Calculated properties

Compound	Symmetry	Case	Theory	Remark	Result	experiment
Cu9SbAs2S12	I-42m	P substitutional on As (P_As), 1 in 4	DFT-LDA	-	density of states within about 0.4 eV of the Fermi level 0.243 states/eV per atom	-
Ir5Sn7	I4mm	Sb substituting for Sn (site 2 of 3), 1 in 21	r2SCAN+rVV10	-	density of states within about 0.4 eV of the Fermi level 0.327 states/eV per atom	-
CdVO3(100) slab	Pnma	21.4 Å film	GGA-PBEsol	-	surface energy 0.62 J/m2	-
gadolinium monosilicide(010) slab	Pnma	5.8 Å film	PBEsol+U	-	work function 3.43 eV	-
Pt5S4Se5Te	P3m1	Al substitutional on Pt (Al_Pt) (site 3 of 5), 1 in 15	rev-vdW-DF2	-	calculated gap between filled and empty levels 0.000 eV	-
Nb2CN	P3m1	-	r2SCAN+SOC	-	density of states within about 0.4 eV of the Fermi level 0.368 states/eV per atom	-
C49 titanium disilicide	Cmcm	-	HSE	doubtful: it includes the strain energy of another functional's geometry	formation energy -0.59 eV/atom	TiSi2 (Fddd): formation enthalpy = -170.9 kJ/mol (powder, high-temperature calorimetry)
Zr3TiGe2	Fmm2	-	r²SCAN	-	density of states within about 0.4 eV of the Fermi level 0.573 states/eV per atom; energy of mixing from Zr2Ge and Ti2Ge in the I4/mcm structure 32.44 meV/atom	-
La3Si2C2(100) slab	I4/mmm	7.6 Å film	GGA-PBEsol	-	work function 3.09 eV	-
CaGa2As2	P6_3/mmc	Hg substitutional on Ga (Hg_Ga), 1 in 28	r²SCAN	-	lattice constant a 3.986 Å; lattice constant c 16.69 Å; mean distance from the doped site to its 4 nearest neighbours 2.647 Å; change in volume per atom 0.401 %	-
Y4Bi3	I-43d	neutral Y self-interstitial (Y_i), 28-atom cell	r²SCAN	-	density of states within about 0.4 eV of the Fermi level 0.880 states/eV per atom	-
MgSc4PdCu2	R-3m	(11-20) surface, 4.7 Å film	GGA-PBEsol	-	density of states within about 0.2 eV of the Fermi level 1.082 states/eV per atom	-